How well do first-principles methods describe C6H8Ag5N3O11S2 (C2/m)?

Volume
- calculated, r²SCAN+rVV10: 10.73 Å³/atom
- measured: 11.37 Å³/atom (295 K, diffraction)